Relaxed structures from a DFT study of interstitial Fe in LiNbO3 (R3c)

They can include metastable forms and reference structures, such as a clean host or a free molecule. Learned potentials proposed many of the starting structures, and made any amorphous part.

A periodic cell (FeLi16Nb16O48, charge +3, atomic moments summing to 1 μB), relaxed in r2SCAN with forces of up to 0.32 eV/Å left:
81
Lattice="-5.1376 -8.8986 0 -10.2753 0 0 -5.1376 -2.9662 -9.2559" pbc="T T T"
Li -10.284 -2.961 -9.238
Nb -17.945 -10.332 -8.791
Nb -15.404 -5.919 -8.573
Nb -10.345 -5.916 -8.561
Nb -12.86 -10.37 -8.546
O -17.381 -8.852 -7.68
O -14.418 -7.308 -7.676
O -12.011 -6.122 -7.694
O -6.845 -6.123 -7.688
O -14.728 -4.374 -7.653
O -9.671 -4.375 -7.667
O -6.703 -2.83 -7.69
O -14.519 -10.531 -7.648
O -9.378 -10.405 -7.605
O -12.022 -8.88 -7.612
O -9.438 -7.373 -7.611
O -11.932 -2.728 -7.646
Li -15.459 -8.904 -6.971
Li -12.808 -4.422 -6.978
Li -7.762 -4.396 -6.979
Fe -10.275 -8.903 -6.727
Li -17.995 -10.356 -6.28
Nb -12.937 -7.394 -6.253
Nb -7.687 -7.321 -6.287
Nb -5.134 -3.006 -6.279
Nb -10.303 -2.95 -6.241
O -10.954 -10.235 -5.456
O -8.757 -8.835 -5.464
O -11.124 -7.653 -5.459
O -16.234 -10.317 -5.365
O -13.892 -8.764 -5.369
O -8.419 -5.843 -5.377
O -11.312 -4.304 -5.371
O -8.635 -3.117 -5.357
O -13.732 -3.038 -5.356
O -16.372 -7.591 -5.347
O -13.529 -5.878 -5.343
O -6.145 -4.285 -5.349
Li -12.871 -10.343 -4.678
Li -10.302 -5.917 -4.692
Li -5.154 -5.923 -4.575
Li -2.595 -1.513 -4.196
Nb -15.466 -8.906 -3.915
Nb -12.847 -4.425 -3.906
Nb -7.727 -4.402 -3.937
Nb -10.29 -8.884 -3.848
O -14.799 -7.35 -3.07
O -9.571 -7.344 -3.052
O -11.85 -5.792 -3.055
O -6.751 -5.776 -3.058
O -4.27 -4.621 -3.088
O -7.05 -2.865 -3.054
O -9.316 -1.355 -3.054
O -6.856 -9.102 -3.002
O -11.986 -9.036 -3.046
O -9.407 -4.606 -3.042
O -12.203 -2.901 -2.977
O -4.182 -1.356 -2.986
Li -12.909 -7.355 -2.479
Li -7.691 -7.417 -2.316
Li -5.167 -2.984 -2.32
Li -10.311 -2.932 -2.346
Nb -10.234 -5.86 -1.641
Nb -5.205 -5.902 -1.645
Nb -7.747 -1.471 -1.627
Nb -2.599 -1.48 -1.515
O -11.257 -7.289 -0.773
O -13.756 -6.073 -0.807
O -5.851 -4.351 -0.763
O -13.61 -8.835 -0.733
O -8.418 -8.827 -0.679
O -6.167 -7.266 -0.749
O -8.61 -6.078 -0.694
O -10.963 -4.385 -0.707
O -8.743 -2.828 -0.727
O -3.587 -2.849 -0.657
O -11.189 -1.654 -0.667
O -6.096 -1.643 -0.706
Li -12.858 -4.445 -0.057
Li -5.202 -8.858 -0.039
Li -7.706 -4.4 -0.043

A periodic cell (FeLi16Nb16O48, charge +3, atomic moments summing to 2.9 μB), relaxed in r2SCAN with forces of up to 0.17 eV/Å left:
81
Lattice="-5.1376 -8.8986 0 -10.2753 0 0 -5.1376 -2.9662 -9.2559" pbc="T T T"
Li -10.276 -2.962 -9.241
Nb -17.932 -10.341 -8.799
Nb -15.402 -5.942 -8.584
Nb -10.367 -5.892 -8.573
Nb -12.855 -10.361 -8.541
O -9.342 -10.492 -7.654
O -17.38 -8.862 -7.68
O -14.422 -7.305 -7.677
O -12.012 -6.107 -7.672
O -6.858 -6.123 -7.701
O -14.73 -4.387 -7.655
O -9.664 -4.379 -7.661
O -6.701 -2.821 -7.681
O -11.903 -2.737 -7.655
O -14.508 -10.523 -7.637
O -12.023 -8.844 -7.621
O -9.453 -7.393 -7.629
Li -15.449 -8.899 -6.965
Li -12.812 -4.41 -6.97
Li -7.765 -4.393 -6.984
Fe -10.245 -8.922 -6.788
Li -17.993 -10.365 -6.282
Nb -7.677 -7.305 -6.296
Nb -5.13 -3.047 -6.289
Nb -12.931 -7.364 -6.211
Nb -10.303 -2.95 -6.235
O -10.932 -10.222 -5.5
O -8.762 -8.82 -5.483
O -16.237 -10.315 -5.362
O -13.9 -8.758 -5.37
O -11.198 -7.589 -5.359
O -8.43 -5.845 -5.378
O -11.315 -4.298 -5.363
O -8.629 -3.121 -5.357
O -13.731 -3.026 -5.356
O -16.376 -7.586 -5.344
O -13.57 -5.842 -5.341
O -6.147 -4.3 -5.347
Li -12.864 -10.343 -4.702
Li -10.316 -5.904 -4.673
Li -5.163 -5.924 -4.565
Li -2.594 -1.505 -4.188
Nb -15.462 -8.902 -3.913
Nb -10.292 -8.873 -3.855
Nb -12.856 -4.421 -3.9
Nb -7.735 -4.413 -3.931
O -11.981 -9.065 -3.057
O -14.795 -7.351 -3.066
O -9.567 -7.341 -3.057
O -6.754 -5.783 -3.054
O -4.278 -4.611 -3.076
O -7.044 -2.876 -3.062
O -9.319 -1.362 -3.052
O -6.851 -9.095 -3
O -11.862 -5.783 -3.046
O -9.416 -4.606 -3.043
O -12.211 -2.893 -2.971
O -4.177 -1.341 -2.99
Li -12.898 -7.372 -2.489
Li -7.694 -7.418 -2.311
Li -5.162 -2.972 -2.326
Li -10.323 -2.937 -2.345
Nb -10.238 -5.874 -1.643
Nb -5.2 -5.899 -1.638
Nb -7.755 -1.485 -1.644
Nb -2.596 -1.474 -1.504
O -13.591 -8.843 -0.759
O -11.247 -7.31 -0.791
O -13.75 -6.078 -0.8
O -5.856 -4.357 -0.754
O -8.409 -8.817 -0.667
O -6.159 -7.261 -0.735
O -8.614 -6.079 -0.694
O -10.968 -4.39 -0.711
O -8.74 -2.839 -0.729
O -3.587 -2.844 -0.65
O -6.092 -1.657 -0.705
O -11.185 -1.649 -0.672
Li -2.593 -4.444 -0.058
Li -5.177 -8.853 -0.03
Li -7.707 -4.421 -0.013

A periodic cell (FeLi16Nb16O48, charge +1, atomic moments summing to 3 μB), relaxed in r2SCAN with forces of up to 0.30 eV/Å left:
81
Lattice="-5.1376 -8.8986 0 -10.2753 0 0 -5.1376 -2.9662 -9.2559" pbc="T T T"
Fe -15.254 -8.982 -8.757
Nb -17.978 -10.433 -8.581
Nb -12.844 -10.336 -8.627
Nb -15.449 -5.907 -8.596
Nb -10.29 -5.961 -8.539
O -9.368 -10.566 -7.67
O -17.177 -8.866 -7.694
O -12.174 -8.851 -7.671
O -14.504 -7.399 -7.693
O -9.28 -7.327 -7.677
O -11.983 -6.15 -7.683
O -6.82 -6.131 -7.682
O -14.732 -4.417 -7.682
O -9.617 -4.415 -7.663
O -11.874 -2.87 -7.657
O -6.721 -2.848 -7.659
O -14.591 -10.552 -7.644
Li -10.276 -8.909 -6.955
Li -12.856 -4.479 -6.954
Li -7.732 -4.453 -6.969
Li -15.482 -8.94 -6.47
Nb -7.711 -7.436 -6.251
Nb -5.206 -2.965 -6.312
Nb -12.871 -7.44 -6.232
Nb -10.285 -2.98 -6.22
O -10.975 -10.332 -5.368
O -8.712 -8.81 -5.397
O -11.2 -7.616 -5.364
O -13.576 -5.902 -5.395
O -8.383 -5.899 -5.38
O -11.3 -4.356 -5.376
O -6.139 -4.353 -5.368
O -13.773 -3.167 -5.369
O -8.6 -3.156 -5.376
O -16.108 -10.356 -5.289
O -13.871 -8.789 -5.318
O -16.334 -7.637 -5.306
Li -10.282 -5.948 -4.84
Li -7.727 -10.388 -4.652
Li -15.425 -5.97 -4.622
Li -7.736 -1.489 -4.638
Nb -10.29 -8.957 -3.958
Nb -7.655 -4.455 -3.958
Nb -12.916 -4.394 -3.991
Nb -15.432 -8.919 -3.833
O -9.565 -7.395 -3.112
O -11.939 -5.847 -3.095
O -4.277 -4.652 -3.055
O -9.396 -4.599 -3.127
O -11.951 -9.098 -3.048
O -6.845 -9.084 -3
O -14.731 -7.37 -3.013
O -6.725 -5.822 -3.042
O -12.191 -2.934 -3.036
O -7.022 -2.915 -3.046
O -9.297 -1.39 -2.999
O -4.157 -1.393 -3.045
Li -12.875 -7.448 -2.353
Li -7.718 -7.401 -2.331
Li -10.296 -2.966 -2.325
Li -5.145 -2.999 -2.291
Nb -10.333 -5.923 -1.931
Nb -5.128 -5.935 -1.598
Nb -7.697 -1.512 -1.609
Nb -2.613 -1.495 -1.6
O -8.577 -6.103 -0.813
O -10.945 -4.41 -0.757
O -13.516 -8.852 -0.736
O -8.433 -8.871 -0.708
O -11.237 -7.303 -0.723
O -6.121 -7.316 -0.734
O -13.738 -6.113 -0.712
O -5.826 -4.399 -0.732
O -8.693 -2.861 -0.718
O -3.579 -2.869 -0.722
O -11.188 -1.679 -0.726
O -6.033 -1.688 -0.717
Li -5.152 -8.898 -0.035
Li -7.674 -4.426 -0.048
Li -2.585 -4.45 -0.035
Li -5.165 -0.079 -0.003

A periodic cell (FeLi16Nb16O48, charge -1, atomic moments summing to 1.1 μB), relaxed in r2SCAN with forces of up to 0.27 eV/Å left:
81
Lattice="-5.1376 -8.8986 0 -10.2753 0 0 -5.1376 -2.9662 -9.2559" pbc="T T T"
Li -10.232 -11.705 -9.177
Li -12.869 -7.433 -9.193
Li -7.778 -7.389 -9.181
Nb -12.836 -10.443 -8.646
Nb -18.002 -10.337 -8.561
Nb -10.296 -5.966 -8.623
Nb -15.477 -5.885 -8.439
O -9.411 -10.553 -7.662
O -14.577 -10.492 -7.693
O -9.307 -7.313 -7.661
O -9.608 -4.408 -7.664
O -11.935 -2.865 -7.677
O -17.325 -8.848 -7.621
O -12.227 -8.83 -7.635
O -14.461 -7.276 -7.586
O -11.954 -6.1 -7.634
O -6.904 -6.08 -7.598
O -6.763 -2.803 -7.584
O -14.714 -4.376 -7.512
Li -15.431 -8.853 -6.92
Li -10.329 -8.912 -6.92
Li -12.84 -4.491 -6.938
Li -7.745 -4.429 -6.901
Nb -10.27 -2.928 -6.488
Nb -12.83 -7.457 -6.292
Nb -7.788 -7.399 -6.212
Nb -5.144 -2.951 -6.207
O -16.102 -10.371 -5.297
O -10.989 -10.302 -5.325
O -8.744 -8.783 -5.337
O -13.875 -8.745 -5.288
O -16.367 -7.587 -5.336
O -11.189 -7.59 -5.322
O -13.55 -5.863 -5.347
O -8.46 -5.872 -5.301
O -6.191 -4.303 -5.311
O -11.289 -4.234 -5.314
O -13.783 -3.075 -5.266
O -8.704 -3.144 -5.323
Li -12.85 -10.365 -4.677
Li -5.158 -5.935 -4.676
Li -7.735 -10.349 -4.613
Li -10.332 -5.926 -4.635
Nb -15.467 -8.901 -3.966
Nb -12.865 -4.532 -4.023
Li -10.335 -2.988 -3.993
Nb -10.304 -8.897 -3.882
Nb -7.727 -4.433 -3.914
O -6.897 -9.029 -3.063
O -11.997 -9.091 -3.018
O -14.786 -7.382 -2.985
O -9.631 -7.334 -3.018
O -11.879 -5.827 -3.026
O -6.786 -5.803 -3.013
O -4.279 -4.608 -3.034
O -9.473 -4.505 -3.028
O -12.083 -2.962 -3.023
O -7.076 -2.897 -3.018
O -9.409 -1.454 -3.013
O -4.179 -1.336 -2.998
Li -7.754 -7.462 -2.319
Li -12.865 -7.436 -2.311
Li -5.132 -2.93 -2.31
Nb -5.119 -5.896 -1.671
Fe -10.524 -2.783 -1.709
Nb -10.309 -5.895 -1.603
Nb -7.781 -1.483 -1.594
Nb -2.47 -1.522 -1.65
O -13.567 -8.821 -0.731
O -8.398 -8.787 -0.71
O -11.304 -7.285 -0.718
O -6.15 -7.209 -0.663
O -13.757 -6.095 -0.703
O -8.65 -6.046 -0.725
O -5.859 -4.371 -0.719
O -3.569 -2.811 -0.699
O -6.092 -1.66 -0.709
O -11.076 -4.448 -0.589
O -8.705 -2.873 -0.617
O -11.128 -1.361 -0.489
Li -10.267 -8.91 -0.24

A periodic cell (FeLi16Nb16O48, charge +2, atomic moments summing to 3.9 μB), relaxed in r2SCAN with forces of up to 0.17 eV/Å left:
81
Lattice="-5.1376 -8.8986 0 -10.2753 0 0 -5.1376 -2.9662 -9.2559" pbc="T T T"
Li -15.426 -11.855 -9.252
Nb -17.951 -10.347 -8.784
Nb -15.409 -5.918 -8.577
Nb -10.34 -5.893 -8.561
Nb -12.879 -10.366 -8.549
O -17.374 -8.873 -7.667
O -12.131 -8.83 -7.662
O -14.434 -7.297 -7.678
O -9.358 -7.291 -7.666
O -12.005 -6.1 -7.676
O -6.834 -6.126 -7.687
O -14.736 -4.385 -7.66
O -9.652 -4.355 -7.67
O -6.714 -2.815 -7.669
O -11.912 -2.745 -7.653
O -14.537 -10.526 -7.646
O -9.341 -10.51 -7.642
Li -15.445 -8.89 -6.966
Li -12.831 -4.411 -6.973
Li -7.754 -4.418 -6.976
Fe -10.274 -8.901 -6.826
Li -17.991 -10.37 -6.269
Nb -7.677 -7.342 -6.264
Nb -5.164 -3.021 -6.252
Nb -12.939 -7.364 -6.235
Nb -10.298 -2.953 -6.238
O -16.226 -10.316 -5.361
O -10.983 -10.332 -5.384
O -13.88 -8.765 -5.365
O -8.657 -8.835 -5.396
O -16.326 -7.571 -5.354
O -11.191 -7.591 -5.402
O -8.43 -5.863 -5.367
O -13.574 -5.838 -5.351
O -11.31 -4.303 -5.367
O -6.153 -4.348 -5.356
O -8.628 -3.126 -5.354
O -13.73 -3.029 -5.356
Li -12.874 -10.357 -4.659
Li -10.319 -5.914 -4.671
Li -5.153 -5.925 -4.574
Li -2.584 -1.482 -4.192
Nb -15.448 -8.888 -3.918
Nb -10.286 -8.887 -3.913
Nb -12.866 -4.413 -3.912
Nb -7.728 -4.427 -3.936
O -11.97 -9.073 -3.061
O -14.776 -7.345 -3.057
O -9.604 -7.34 -3.072
O -11.879 -5.782 -3.057
O -9.418 -4.611 -3.055
O -4.282 -4.606 -3.073
O -9.309 -1.359 -3.067
O -6.833 -9.08 -2.999
O -6.753 -5.797 -3.043
O -12.203 -2.886 -2.988
O -7.045 -2.899 -3.049
O -4.162 -1.331 -2.993
Li -12.878 -7.386 -2.48
Li -7.722 -7.419 -2.32
Li -5.157 -2.954 -2.323
Li -10.31 -2.935 -2.34
Nb -10.257 -5.876 -1.653
Nb -5.202 -5.901 -1.627
Nb -7.736 -1.48 -1.643
Nb -2.598 -1.464 -1.523
O -13.594 -8.837 -0.762
O -11.266 -7.303 -0.79
O -13.758 -6.066 -0.78
O -8.424 -8.811 -0.689
O -6.155 -7.264 -0.725
O -8.626 -6.087 -0.717
O -10.977 -4.387 -0.726
O -5.853 -4.358 -0.742
O -8.735 -2.836 -0.742
O -3.587 -2.832 -0.682
O -11.185 -1.639 -0.681
O -6.081 -1.641 -0.721
Li -5.173 -8.859 -0.006
Li -7.719 -4.426 -0.012
Li -2.596 -4.423 -0.026

A periodic cell (FeLi16Nb16O48, charge +2), relaxed in r2SCAN with forces of up to 0.17 eV/Å left:
81
Lattice="-5.1376 -8.8986 0 -10.2753 0 0 -5.1376 -2.9662 -9.2559" pbc="T T T"
Li -15.426 -11.857 -9.251
Nb -17.965 -10.344 -8.799
Nb -10.325 -5.941 -8.551
Nb -12.857 -10.336 -8.546
Nb -15.41 -5.915 -8.541
O -14.526 -10.522 -7.655
O -17.386 -8.856 -7.695
O -14.408 -7.309 -7.679
O -6.846 -6.155 -7.683
O -12.016 -6.128 -7.714
O -9.652 -4.387 -7.667
O -6.699 -2.825 -7.717
O -11.925 -2.739 -7.663
O -9.365 -10.423 -7.622
O -12.007 -8.901 -7.589
O -9.464 -7.392 -7.599
O -14.746 -4.389 -7.637
Li -15.465 -8.878 -6.977
Li -12.836 -4.433 -6.983
Li -7.72 -4.417 -6.982
Fe -10.268 -8.926 -6.631
Li -17.968 -10.383 -6.277
Nb -12.886 -7.401 -6.25
Nb -7.745 -7.379 -6.281
Nb -10.294 -2.953 -6.26
Nb -5.158 -2.902 -6.293
O -16.226 -10.325 -5.372
O -11.038 -10.253 -5.362
O -8.692 -8.91 -5.39
O -13.88 -8.756 -5.372
O -16.388 -7.609 -5.362
O -11.115 -7.596 -5.402
O -13.517 -5.876 -5.36
O -8.423 -5.864 -5.381
O -11.313 -4.297 -5.383
O -6.16 -4.262 -5.381
O -8.637 -3.113 -5.361
O -13.746 -3.02 -5.368
Li -10.294 -5.891 -4.656
Li -12.907 -10.337 -4.628
Li -5.16 -5.911 -4.642
Li -2.624 -1.487 -4.191
Nb -7.696 -4.404 -3.97
Nb -15.47 -8.893 -3.934
Nb -10.297 -8.876 -3.856
Nb -12.854 -4.417 -3.929
O -14.792 -7.347 -3.082
O -11.851 -5.771 -3.062
O -6.74 -5.782 -3.075
O -9.392 -4.615 -3.066
O -4.274 -4.612 -3.103
O -9.31 -1.346 -3.074
O -6.844 -9.102 -2.992
O -11.981 -9.025 -3.01
O -9.563 -7.343 -3.04
O -12.211 -2.892 -2.992
O -7.058 -2.871 -3.046
O -4.191 -1.35 -2.959
Li -12.898 -7.347 -2.474
Li -7.691 -7.416 -2.313
Li -5.168 -2.976 -2.314
Li -10.305 -2.934 -2.343
Nb -10.231 -5.857 -1.655
Nb -5.199 -5.903 -1.653
Nb -7.744 -1.476 -1.628
Nb -2.605 -1.478 -1.51
O -11.261 -7.278 -0.777
O -6.164 -7.265 -0.762
O -13.745 -6.068 -0.825
O -5.851 -4.353 -0.776
O -13.625 -8.835 -0.737
O -8.412 -8.826 -0.672
O -8.598 -6.065 -0.695
O -10.952 -4.386 -0.725
O -3.582 -2.864 -0.653
O -8.752 -2.818 -0.733
O -11.199 -1.664 -0.666
O -6.101 -1.652 -0.696
Li -12.821 -4.454 -0.063
Li -7.718 -4.371 -0.052
Li -5.22 -8.876 -0.048

A periodic cell (FeLi16Nb16O48, charge +2, atomic moments summing to 2 μB), relaxed in r2SCAN with forces of up to 0.18 eV/Å left:
81
Lattice="-5.1376 -8.8986 0 -10.2753 0 0 -5.1376 -2.9662 -9.2559" pbc="T T T"
Li -10.292 -2.965 -9.25
Nb -17.953 -10.342 -8.782
Nb -12.874 -10.354 -8.552
Nb -15.419 -5.923 -8.567
Nb -10.334 -5.925 -8.546
O -14.537 -10.54 -7.654
O -9.344 -10.498 -7.656
O -17.368 -8.872 -7.667
O -12.143 -8.833 -7.663
O -14.436 -7.293 -7.675
O -12.012 -6.107 -7.685
O -6.848 -6.137 -7.69
O -14.736 -4.389 -7.653
O -9.65 -4.386 -7.662
O -6.704 -2.818 -7.687
O -11.91 -2.745 -7.654
O -9.411 -7.363 -7.62
Li -15.441 -8.892 -6.967
Li -12.828 -4.416 -6.978
Li -7.74 -4.416 -6.979
Fe -10.282 -8.921 -6.734
Li -17.978 -10.374 -6.275
Nb -7.685 -7.364 -6.258
Nb -5.145 -2.984 -6.284
Nb -12.923 -7.372 -6.235
Nb -10.294 -2.949 -6.247
O -16.217 -10.319 -5.361
O -10.987 -10.26 -5.43
O -13.881 -8.758 -5.366
O -8.647 -8.845 -5.37
O -16.328 -7.577 -5.352
O -11.18 -7.587 -5.385
O -8.416 -5.863 -5.373
O -13.562 -5.841 -5.356
O -11.312 -4.298 -5.371
O -6.148 -4.299 -5.364
O -8.627 -3.122 -5.357
O -13.734 -3.02 -5.359
Li -12.876 -10.342 -4.659
Li -10.307 -5.902 -4.667
Li -5.154 -5.912 -4.596
Li -2.595 -1.475 -4.197
Nb -15.449 -8.894 -3.917
Nb -10.29 -8.882 -3.887
Nb -12.863 -4.41 -3.918
Nb -7.722 -4.415 -3.947
O -11.972 -9.06 -3.05
O -14.778 -7.346 -3.06
O -9.591 -7.339 -3.064
O -11.868 -5.777 -3.062
O -6.747 -5.785 -3.058
O -9.408 -4.611 -3.057
O -4.277 -4.606 -3.078
O -7.045 -2.886 -3.054
O -9.306 -1.358 -3.064
O -6.833 -9.088 -2.997
O -12.205 -2.888 -2.991
O -4.182 -1.34 -2.988
Li -12.882 -7.375 -2.475
Li -7.711 -7.417 -2.321
Li -5.161 -2.963 -2.311
Li -10.31 -2.933 -2.338
Nb -10.254 -5.868 -1.651
Nb -5.199 -5.901 -1.639
Nb -7.736 -1.483 -1.632
Nb -2.606 -1.473 -1.522
O -13.598 -8.838 -0.757
O -11.266 -7.3 -0.795
O -13.756 -6.064 -0.792
O -5.855 -4.361 -0.75
O -8.432 -8.823 -0.698
O -6.162 -7.264 -0.744
O -8.622 -6.084 -0.72
O -10.975 -4.386 -0.725
O -8.745 -2.834 -0.74
O -3.589 -2.848 -0.667
O -6.089 -1.654 -0.707
O -11.194 -1.644 -0.676
Li -5.185 -8.861 -0.025
Li -7.726 -4.416 -0.018
Li -2.585 -4.436 -0.027

A periodic cell (FeLi16Nb16O48, charge +1, atomic moments summing to 3 μB), relaxed in r2SCAN with forces of up to 0.17 eV/Å left:
81
Lattice="-5.1376 -8.8986 0 -10.2753 0 0 -5.1376 -2.9662 -9.2559" pbc="T T T"
Nb -17.998 -10.369 -8.774
Nb -15.416 -5.916 -8.552
Nb -10.362 -5.863 -8.599
Nb -12.866 -10.352 -8.543
O -17.392 -8.874 -7.667
O -12.128 -8.814 -7.679
O -14.433 -7.291 -7.671
O -9.344 -7.278 -7.726
O -12.012 -6.087 -7.687
O -6.802 -6.117 -7.654
O -14.732 -4.363 -7.666
O -9.645 -4.352 -7.687
O -11.916 -2.754 -7.652
O -6.71 -2.825 -7.68
O -14.529 -10.518 -7.646
O -9.348 -10.486 -7.635
Li -15.474 -8.859 -6.977
Li -12.851 -4.423 -6.956
Li -7.735 -4.438 -6.977
Fe -10.206 -8.799 -6.76
Li -17.961 -10.382 -6.256
Nb -7.77 -7.388 -6.288
Nb -5.171 -2.991 -6.25
Nb -12.886 -7.39 -6.245
Nb -10.292 -2.956 -6.248
O -16.214 -10.335 -5.364
O -10.997 -10.313 -5.385
O -13.853 -8.762 -5.365
O -16.336 -7.614 -5.355
O -8.446 -5.864 -5.37
O -13.551 -5.841 -5.367
O -11.3 -4.305 -5.368
O -6.15 -4.333 -5.36
O -8.624 -3.129 -5.363
O -13.731 -3.038 -5.363
O -8.603 -8.921 -5.292
O -11.166 -7.551 -5.331
Li -5.163 -5.944 -4.656
Li -12.882 -10.356 -4.644
Li -10.312 -5.894 -4.614
Li -2.609 -1.48 -4.179
Nb -15.476 -8.851 -3.956
Nb -10.262 -8.883 -3.907
Nb -12.868 -4.427 -3.925
Nb -7.737 -4.447 -3.949
O -11.962 -9.077 -3.053
O -14.768 -7.339 -3.061
O -11.873 -5.781 -3.051
O -6.757 -5.807 -3.052
O -9.416 -4.606 -3.053
O -4.285 -4.607 -3.082
O -7.049 -2.909 -3.064
O -9.308 -1.349 -3.088
O -6.824 -9.091 -2.985
O -9.592 -7.334 -3.038
O -12.204 -2.901 -2.995
O -4.167 -1.353 -2.965
Li -12.866 -7.402 -2.477
Li -7.721 -7.424 -2.3
Li -5.162 -2.956 -2.329
Li -10.31 -2.93 -2.334
Nb -7.768 -1.488 -1.683
Nb -10.264 -5.885 -1.632
Nb -5.198 -5.899 -1.644
Nb -2.602 -1.468 -1.525
O -13.6 -8.833 -0.777
O -11.266 -7.29 -0.768
O -13.762 -6.06 -0.784
O -5.864 -4.36 -0.76
O -8.735 -2.839 -0.757
O -8.419 -8.812 -0.687
O -6.153 -7.266 -0.736
O -8.618 -6.084 -0.712
O -10.978 -4.386 -0.714
O -3.586 -2.844 -0.69
O -11.189 -1.648 -0.681
O -6.09 -1.644 -0.739
Li -10.296 -8.87 -0.006
Li -5.194 -8.88 -0.014
Li -7.736 -4.415 -0.014
Li -2.596 -4.426 -0.011

A periodic cell (FeLi16Nb16O48, charge +1, atomic moments summing to 4.8 μB), relaxed in r2SCAN with forces of up to 0.15 eV/Å left:
81
Lattice="-5.1376 -8.8986 0 -10.2753 0 0 -5.1376 -2.9662 -9.2559" pbc="T T T"
Li -15.421 -11.831 -9.247
Nb -17.97 -10.403 -8.826
Nb -15.409 -5.958 -8.622
Nb -10.346 -5.878 -8.563
Nb -12.875 -10.355 -8.545
O -12.123 -8.825 -7.668
O -14.42 -7.312 -7.676
O -9.363 -7.277 -7.678
O -12.004 -6.089 -7.676
O -6.833 -6.089 -7.662
O -9.647 -4.347 -7.671
O -6.723 -2.811 -7.668
O -14.537 -10.52 -7.645
O -9.357 -10.486 -7.602
O -17.405 -8.862 -7.64
O -14.761 -4.383 -7.631
O -11.912 -2.753 -7.645
Li -15.474 -8.892 -6.992
Li -12.852 -4.416 -6.973
Li -7.745 -4.428 -6.975
Fe -10.247 -8.883 -6.816
Li -17.989 -10.343 -6.292
Nb -7.652 -7.366 -6.319
Nb -5.136 -3.027 -6.283
Nb -12.944 -7.375 -6.238
Nb -10.305 -2.951 -6.236
O -16.23 -10.317 -5.359
O -10.991 -10.327 -5.369
O -13.869 -8.773 -5.358
O -16.308 -7.579 -5.36
O -11.183 -7.596 -5.418
O -8.434 -5.867 -5.357
O -11.301 -4.311 -5.362
O -8.633 -3.122 -5.363
O -13.711 -3.032 -5.355
O -8.661 -8.816 -5.334
O -13.566 -5.845 -5.348
O -6.144 -4.31 -5.319
Li -12.869 -10.376 -4.664
Li -10.315 -5.933 -4.67
Li -5.157 -5.921 -4.593
Li -2.601 -1.465 -4.197
Nb -7.738 -4.484 -3.988
Nb -15.457 -8.88 -3.921
Nb -10.277 -8.921 -3.94
Nb -12.862 -4.406 -3.912
O -11.977 -9.05 -3.058
O -14.771 -7.344 -3.054
O -11.883 -5.78 -3.057
O -4.275 -4.605 -3.07
O -9.322 -1.354 -3.072
O -6.838 -9.079 -2.998
O -9.634 -7.353 -3.05
O -6.746 -5.813 -3.043
O -9.422 -4.584 -3.038
O -12.194 -2.885 -2.984
O -7.08 -2.914 -3.023
O -4.166 -1.352 -2.983
Li -12.879 -7.387 -2.478
Li -7.735 -7.425 -2.314
Li -5.173 -2.971 -2.332
Li -10.3 -2.931 -2.332
Nb -10.228 -5.877 -1.691
Nb -7.697 -1.502 -1.705
Nb -5.207 -5.902 -1.626
Nb -2.603 -1.469 -1.519
O -13.595 -8.829 -0.766
O -13.768 -6.061 -0.776
O -8.426 -8.81 -0.689
O -11.255 -7.252 -0.728
O -6.145 -7.274 -0.72
O -8.6 -6.091 -0.731
O -10.98 -4.379 -0.708
O -5.858 -4.355 -0.746
O -8.737 -2.785 -0.707
O -3.578 -2.843 -0.677
O -11.194 -1.629 -0.683
O -6.057 -1.634 -0.731
Li -5.176 -8.889 -0.008
Li -7.723 -4.412 -0.024
Li -2.594 -4.448 -0.013

A periodic cell (FeLi16Nb16O48, charge +2, atomic moments summing to 3.9 μB), relaxed in r2SCAN with forces of up to 0.24 eV/Å left:
81
Lattice="-5.1376 -8.8986 0 -10.2753 0 0 -5.1376 -2.9662 -9.2559" pbc="T T T"
Li -12.819 -7.386 -9.252
Nb -17.926 -10.368 -8.589
Nb -12.877 -10.344 -8.585
Nb -15.429 -5.985 -8.588
Nb -10.272 -5.932 -8.448
O -14.536 -10.568 -7.676
O -9.392 -10.509 -7.737
O -17.291 -8.83 -7.671
O -14.419 -7.308 -7.669
O -6.794 -6.111 -7.66
O -14.677 -4.417 -7.728
O -6.763 -2.881 -7.721
O -11.87 -2.828 -7.655
O -12.17 -8.867 -7.65
O -9.284 -7.307 -7.617
O -11.968 -6.12 -7.629
O -9.588 -4.383 -7.619
Li -10.28 -8.887 -6.954
Li -7.719 -4.471 -6.951
Li -15.409 -8.909 -6.916
Li -12.816 -4.462 -6.945
Nb -5.131 -2.966 -6.562
Nb -12.884 -7.419 -6.231
Nb -7.685 -7.447 -6.233
Nb -10.263 -2.93 -6.231
O -10.927 -10.355 -5.353
O -16.102 -10.307 -5.354
O -13.852 -8.789 -5.352
O -8.375 -5.866 -5.359
O -11.288 -4.32 -5.356
O -13.782 -3.153 -5.351
O -8.68 -8.779 -5.33
O -16.298 -7.597 -5.342
O -11.177 -7.606 -5.345
O -13.543 -5.893 -5.328
O -6.118 -4.287 -5.349
O -8.616 -3.125 -5.321
Li -17.951 -10.372 -4.655
Li -12.865 -10.362 -4.663
Li -15.422 -5.952 -4.657
Li -10.277 -5.934 -4.699
Fe -5.145 -2.964 -4.106
Nb -10.3 -8.825 -3.952
Nb -12.768 -4.459 -3.952
Nb -7.756 -4.512 -3.954
Nb -15.412 -8.898 -3.906
O -4.283 -4.512 -3.065
O -6.912 -2.94 -3.062
O -4.231 -1.446 -3.058
O -11.94 -9.085 -3.043
O -6.827 -9.104 -3.048
O -14.741 -7.339 -3.042
O -9.574 -7.348 -3.032
O -11.861 -5.831 -3.029
O -6.725 -5.802 -3.033
O -9.407 -4.62 -3.04
O -12.17 -2.922 -3.033
O -9.267 -1.362 -3.04
Li -12.867 -7.432 -2.334
Li -7.684 -7.441 -2.33
Li -10.271 -2.945 -2.333
Li -5.14 -2.981 -1.822
Nb -10.272 -5.932 -1.616
Nb -5.14 -5.924 -1.605
Nb -7.699 -1.489 -1.606
Nb -2.582 -1.486 -1.606
O -8.408 -8.832 -0.766
O -13.728 -6.1 -0.759
O -8.702 -2.865 -0.768
O -13.507 -8.845 -0.743
O -11.256 -7.303 -0.728
O -6.138 -7.28 -0.739
O -8.603 -6.094 -0.716
O -10.974 -4.399 -0.728
O -5.798 -4.397 -0.672
O -3.576 -2.826 -0.672
O -11.189 -1.675 -0.732
O -6.048 -1.687 -0.669
Li -15.41 -8.9 -0.246
Li -2.597 -4.443 -0.019
Li -5.125 -0.03 -0.004
